DFT results

| formula | symmetry | system | functional | remark | result | measured |
|---|---|---|---|---|---|---|
| Co2TlAs2 | I4/mmm | - | DFT-PBEsol | - | formation energy -0.16 eV atom⁻¹ | - |
| CsRbCa<sub>2</sub>TiTa<sub>2</sub>O<sub>10</sub> | P2<sub>1</sub>, no. 4 | - | DFT-r2SCAN | - | density 5.99 g/cm^3; energy above the convex hull of competing phases 4 meV per atom; cohesive energy E<sub>c</sub> 6.30 eV atom⁻¹ | - |
| perovskite CaTiO<sub>3</sub> | Pnma, no. 62 | - | DFT-PBEsol | - | calculated smallest direct gap 2.43 eV | smallest direct gap = 3.5 eV (orthorhombic perovskite, Gamma-Gamma, approximate) |
| Cd<sub>2</sub>P<sub>5</sub> | F-43m, no. 216 | - | DFT-HSE06 | - | calculated smallest direct gap 1.61 eV | - |
| Cr<sub>2</sub>GeC MAX phase | - | neutral germanium monovacancy, germanium-rich environment | DFT-PBEsol | - | E<sub>f</sub> 1.08 eV | - |
| Ta<sub>3</sub>Ni<sub>4</sub>Si<sub>4</sub> | Immm, no. 71 | - | DFT-r2SCAN | - | modulus of rigidity 110 GPa; modulus of elasticity 284 GPa | - |
| Cs<sub>5</sub>BiO<sub>4</sub> | C2/m, no. 12 | - | r2SCAN+rVV10 | - | density 5.26 g/cm^3; energy above the convex hull of competing phases 63 meV per atom; cohesive energy E<sub>c</sub> 3.14 eV atom⁻¹ | - |
| Mg<sub>6</sub>SbPN<sub>2</sub> | Fm-3m, no. 225 | - | DFT-HSE06 | - | calculated smallest direct gap 2.02 eV | - |
| Na<sub>2</sub>WO<sub>4</sub> | Fddd, no. 70 | - | DFT-r2SCAN | - | mean specific surface energy of the Wulff polyhedron 0.20 J/m2; relative area of the most exposed facet family in the Wulff construction 48 %; flatness of the Wulff construction 1.74; particle elongation (Gibbs–Wulff construction) 1.35; Wulff shape sphericity Ψ 0.83; 5 nm particle formation energy -2.265 eV atom⁻¹ | - |
| TaW<sub>3</sub>Si<sub>2</sub> | P-62m, no. 189 | - | a learned potential, on a structure that the potential relaxed and DFT didn't | - | equilibrium volume V<sub>0</sub> from ML force field relaxation only (no DFT relaxation) 14.85 Å^3/atom; MLIP formation energy (MLIP-relaxed structure, no DFT relaxation) -0.220 eV atom⁻¹; machine-learned force field energy above the hull of competing phases (MLFF-optimised geometry, not optimised by DFT) 72 meV per atom | - |
| FeOF | Pnma, no. 62 | - | a learned potential, on slabs that it relaxed and DFT didn't | - | average surface energy of the equilibrium crystal shape from slabs relaxed with a machine-learned potential rather than DFT 0.98 J/m2; Wulff area fraction of the main facet family from slabs relaxed with a machine-learning potential but not with DFT 38 %; equilibrium crystal shape (ECS) flatness (slabs relaxed by ML potential, not DFT) 1.65; elongation of the Wulff construction from slabs optimized with a machine learning interatomic potential but not with DFT 1.12; ECS sphericity from MLFF-relaxed slabs without DFT relaxation 0.88 | - |
| Ba<sub>2</sub>LaYPd<sub>4</sub> | P2/c, no. 13 | - | DFT-r2SCAN | - | mean specific surface energy of the Wulff polyhedron 0.43 J/m2; relative area of the most exposed facet family in the Wulff construction 57 %; flatness of the Wulff construction 2.71; particle elongation (Gibbs–Wulff construction) 1.05; Wulff shape sphericity Ψ 0.75; 5 nm particle formation energy -0.594 eV atom⁻¹ | - |
| w-BN | P6<sub>3</sub>mc, no. 186 | - | DFT-r2SCAN | - | calculated smallest direct gap 8.99 eV | BN (hexagonal (layered), P63/mmc): smallest direct gap = 6.42 eV (film, 300 K, photocurrent excitation spectroscopy) |
| RaAgAuGeS<sub>4</sub> | P2<sub>1</sub>2<sub>1</sub>2, no. 18 | - | derived from a search for surface states (r2SCAN) | - | fraction of the bulk semilocal band gap retained at the surface 100 % | - |
| Y<sub>2</sub>Ge<sub>3</sub> | Immm, no. 71 | - | DFT-r2SCAN | - | calculated bandgap 0.00 eV | - |
| GaTaF6 | Ia-3 | - | DFT-r2SCAN | - | average volume per atom 16.2 Å^3/atom | - |
| Nd₇B₈C₈TeSeS₃ | Aea2, no. 41 | - | r2SCAN+rVV10 | with most of the surface rearranged | flatness of the Wulff construction 3.51; relative area of the most exposed facet family in the Wulff construction 61 %; mean specific surface energy of the Wulff polyhedron 0.83 J/m2; 5 nm particle formation energy -0.869 eV atom⁻¹; Wulff shape sphericity Ψ 0.71 | - |
| Ba3Nb2O7(O2) | Cm | (010) surface | DFT-r2SCAN | - | surface energy γ 0.64 J/m2 | - |
| MgCoPt2 | I4/mmm | - | DFT-r2SCAN | - | density 13.61 g/cm^3; cohesive energy E<sub>c</sub> 4.92 eV atom⁻¹; total density of states (TDOS) at E<sub>F</sub> 0.406 per eV per atom | - |
| ThAu<sub>2</sub>AlSi | P4/nmm, no. 129 | - | DFT-r2SCAN | - | formation energy -0.66 eV atom⁻¹ | - |
| LaW2AsO9 | C2/c | - | DFT-r2SCAN | - | average volume per atom 17.0 Å^3/atom | - |
| Ta | Pm-3n, no. 223 | - | DFT-r2SCAN | - | modulus of rigidity 70 GPa; modulus of elasticity 188 GPa | Ta (Im-3m): shear modulus = 68.34 GPa (298 K, average of experimental values); Ta (bcc, Im-3m): Young's modulus = 185 GPa (293 K) |
| La<sub>3</sub>Ru<sub>2</sub>Zn<sub>2</sub>P | I4/mmm, no. 139 | - | DFT-PBEsol | - | B<sub>0</sub> 74 GPa | - |
| C14 MoBe<sub>2</sub> | P6<sub>3</sub>/mmc, no. 194 | - | DFT-r2SCAN | - | current spin polarisation (positive for majority spin) 0.00 %; ħω_p (minimum over directions) 3.33 eV; maximum plasma frequency over all directions 4.47 eV; ρ<sub>0λ</sub> 15.5 10⁻¹⁶ Ω m²; best-axis ρλ product 11.4 10⁻¹⁶ Ω m²; ρλ along the worst axis 19.0 10⁻¹⁶ Ω m² | - |